Simulation summary

| Crystal | Space group | System | Method | Remark | Result | measured |
|---|---|---|---|---|---|---|
| magnesium hafnium silicide (MgHfSi) | P6₃/mmc, #194 | - | PBE | without LO-TO splitting | highest optical phonon frequency at Γ 388 1/cm | - |
| magnesium methanide (Mg₂C) | Fm3̄m, #225 | - | PBEsol | - | mean atomic volume 13.3 Å³/atom | - |
| W3MoO12 | I4mm | - | PBEsol | doubtful | harmonic average of the effective mass of holes over crystal directions 1.645 m_e | - |
| hcp copper | - | - | RPBE | - | mean atomic volume 12.5 Å³/atom | Cu (Fm-3m): volume 11.81 Å³/atom (diffraction) |
| potassium manganese chromium fluoride (KMnCrF₆) | Imma, #74 | - | PBE+U | - | mean atomic volume 16.6 Å³/atom | - |
| Li₂CSe₃ | C2/m, #12 | - | PBE | - | mean atomic volume 23.5 Å³/atom | - |
| zirconium vanadium fluoride (ZrVF₆) | Fm3̄m, #225 | - | PBE+U | - | largest local spin magnetic moment μ_spin 2.636 μ_B | - |
| R8 germanium | - | +1% equibiaxial strain in (0001) | GFN1-xTB (tight binding) | - | mean atomic volume 22.7 Å³/atom | unstrained Ge (Fd-3m): volume 22.64 Å³/atom (298 K, diffraction) |
| lithium iron nitride (LiFeN) | P6₃mc, #186 | - | PBE | without LO-TO splitting | highest optical phonon frequency at Γ 717 1/cm | - |
| SnGeSb₂Te₅ | R3m, #160 | - | rev-vdW-DF2 | - | crystal density 6.187 g/cc; average distance from each atom to its closest neighbor 2.994 Å; cell length a 4.295 Å; cell length c 54.09 Å; average Sb-site bond length (6 nearest neighbors) 3.105 Å | SnGeSb2Te5 (trigonal, P-3m1): density 6.46 g/cm³ (X-ray density) |
| InGaAs2 | P3m1 | - | LDA | - | wavenumber of the lowest-lying optical phonon at the Brillouin zone centre (negative if imaginary) 44.60 1/cm | - |
| yttrium scandium indium nitride (YSc₂In₂N₅) | R3m, #160 | +2.4% equibiaxial strain in (0001) | PET-OMat-S (machine-learned potential) | - | mean atomic volume 13.2 Å³/atom | - |
| hafnium zirconium nitride (Hf₆ZrN₇) | C2/m, #12 | +0.8% equibiaxial strain in (001) | PBE | - | electronic density of states near the Fermi level (within about 0.4 eV) 0.323 states/eV per atom; E(ε) − E(0) 2.307 meV/atom; mean in-plane stress (negative in compression) 4.016 GPa | - |
| TiHfCN | R3m, #160 | [0001] axis strained uniaxially by +2.4% | MACE-MPA-0 (machine-learned potential) | - | E(ε) − E(0) 7.628 meV/atom; σ_uniaxial (tensile > 0) 9.207 GPa | - |
| niobium tungsten ruthenium oxide (NbWRu₂O₈) | P2/m, #10 | -0.8% equibiaxial strain in (100) | PBE | - | first-shell Nb bond distance (max.) 2.012 Å; relative change in the (100) interplanar spacing 1.101 % | - |
| 51R-carborundum | - | +1% equibiaxial strain in (0001) | SevenNet-0 (machine-learned potential) | - | mean atomic volume 10.7 Å³/atom | unstrained SiC (51-layer polytype, R3m): volume 10.34 Å³/atom (diffraction) |
| SrPbGeO₄ | P2₁2₁2₁, #19 | +0.75% equibiaxial strain in (010) | PBE | - | cell length a 6.136 Å; length of lattice vector b 7.388 Å; cell length c 10.17 Å; crystal density 6.216 g/cc; average distance from each atom to its closest neighbor 1.958 Å; shortest O nearest-neighbour distance 1.767 Å | - |
| PrAu₂Al₂ intermetallic | P4/nmm, #129 | +0.75% equibiaxial strain in (110) | PBEsol | - | mean in-plane stress (negative in compression) 0.677 GPa | - |
| Sn₃SeTe₂ | P3̄m1, #164 | - | CHGNet 0.3.0 (machine-learned potential) | - | single-crystal elastic constant C11 25.62 GPa; single-crystal elastic constant C12 28.03 GPa; single-crystal elastic constant C13 25.52 GPa; single-crystal elastic constant C33 28.47 GPa; single-crystal elastic constant C44 -3.26 GPa | - |
| PtNiGeSi | P2₁/m, #11 | [100] axis strained uniaxially by +2% | MACE-MPA-0 (machine-learned potential) | - | E(ε) − E(0) 2.359 meV/atom; σ_uniaxial (tensile > 0) 2.537 GPa | - |
| In5Ga3Te8 | C2 | - | PET-OMAD-S (machine-learned potential) | - | shear modulus (VRH average) 15.17 GPa; polycrystalline Young's modulus (Hill) 37.35 GPa | - |
| LaNi2Sn2 | I4/mmm | at 8 GPa | r²SCAN | - | relative volume change -6.836 % | - |
| SnSi₄C₃Ge₂ | R3m, #160 | at a pressure of 8 GPa | PET-OMat-S (machine-learned potential) | - | mean atomic volume 14.6 Å³/atom | - |
| ScGa2BAs4 | Pm | - | PBE | - | theoretical band gap 0.17 eV | - |